First-principles data

GaAl₅ (space group #12) was studied in PBEsol, where its cell volume per atom equals 16 Å^3/atom.

Al₂GaAs₃ (space group #119) was studied in PBE, where its cell volume per atom equals 24 Å^3/atom.

Sb₂ScFeO₆ (space group #160) was studied in SevenNet-0 (machine-learned potential) (remark: not the ground state), where its cell volume per atom equals 15 Å^3/atom.

V2TaNbO8 (space group Pmm2) was studied in MACE-MPA-0 (machine-learned potential), where its cell volume per atom equals 19 Å^3/atom.

CoFe (space group #67) was studied in MEAM (force field), where its cell volume per atom equals 11 Å^3/atom. Experiment gives CoFe (Pm-3m) a volume of 11.66 Å³/atom (diffraction).

ordered Hf₀.₅Ti₀.₅O₂ (space group #31) was studied in MACE-MPA-0 (machine-learned potential), where its cell volume per atom equals 19 Å^3/atom.

Within PET-MAD-S 1.6 (machine-learned potential), NbW₃Si₃Ge (space group #25) is found to have a cell volume per atom of 15 Å^3/atom.

SnPbSe2 (space group P4/mmm) was studied in PET-OMAD-S (machine-learned potential), where its cell volume per atom equals 27 Å^3/atom.

ordered Ga₀.₅Al₀.₅P (space group #160) was studied in GFN1-xTB (tight binding), where its cell volume per atom equals 22 Å^3/atom.

W₃TaMo₂B₂P₂ (space group #6) was studied in PBE, where its cell volume per atom equals 13 Å^3/atom.

Within PET-OMat-S (machine-learned potential), Mn₄CoNi₃Al₄Si₄ (space group #215) is found to have a cell volume per atom of 11 Å^3/atom.

Within PET-MAD-S 1.6 (machine-learned potential), PbSi5Ge4C2 (space group Cm) is found to have a cell volume per atom of 19 Å^3/atom.

Within SevenNet-l3i5 (machine-learned potential), HfMoO5 (space group Pm) is found to have a cell volume per atom of 14 Å^3/atom.

zinc-blende CuCl was studied in revPBE, where its cell volume per atom equals 21 Å^3/atom. Experiment gives it a volume of 19.90 Å³/atom (diffraction).

Within PBEsol, Si3CGe2 (space group I-4m2) is found to have a cell volume per atom of 18 Å^3/atom.

ZrCuInBi (space group P4/nmm) was studied in PBE, where its cell volume per atom equals 21 Å^3/atom.

Mg₂Zn₂S₃Se (space group #25) was studied in PBEsol, where its cell volume per atom equals 22 Å^3/atom.

Zr₂CN (space group #166) was studied in MACE-MPA-0 (machine-learned potential), where its cell volume per atom equals 13 Å^3/atom.

ZrTa₂C₃ (space group #59) was studied in PBE, where its cell volume per atom equals 12 Å^3/atom.

Within PBE, MnFeAs (space group #189) is found to have a cell volume per atom of 13 Å^3/atom. In the lab, MnFeAs (P-62m) shows a volume of 13.38 Å³/atom (diffraction).

Within GFN1-xTB (tight binding), In3GaN4 (space group P-43m) is found to have a cell volume per atom of 16 Å^3/atom.

Within r²SCAN, Al₅GaNP₂As₃ (space group #8) is found to have a cell volume per atom of 20 Å^3/atom.

PdPtSi2 (space group Pmn21) was studied in MACE-MPA-0 (machine-learned potential), where its cell volume per atom equals 15 Å^3/atom.

Within PBE, RuIrCo (space group Imm2) is found to have a cell volume per atom of 13 Å^3/atom.

ZrV₂N₃ (space group #164) was studied in PET-MAD-S 1.6 (machine-learned potential), where its cell volume per atom equals 10 Å^3/atom.

tetragonal PbO was studied in r2SCAN+rVV10, where its cell volume per atom equals 20 Å^3/atom. Experiment gives it a volume of 19.64 Å³/atom (2 K, diffraction).

ZnCd₃S₃Se (space group #38) was studied in r²SCAN, where its cell volume per atom equals 25 Å^3/atom.

Bi4SeTe5 (space group P2/m) was studied in PBE+D3(BJ), where its cell volume per atom equals 33 Å^3/atom.

HgTe (space group #216) was studied in SevenNet-l3i5 (machine-learned potential), where its cell volume per atom equals 37 Å^3/atom. Experiment gives it a volume of 33.85 Å³/atom (diffraction).

BaSrTi₂O₆ (space group #225) was studied in PBE, where its cell volume per atom equals 13 Å^3/atom.

Within r²SCAN, zinc-blende GaP (space group #216) is found to have a cell volume per atom of 20 Å^3/atom. Experiment gives it a volume of 20.24 Å³/atom (diffraction).

CuPt-ordered Ga₀.₅Al₀.₅As (space group #160) was studied in PBE, where its cell volume per atom equals 24 Å^3/atom.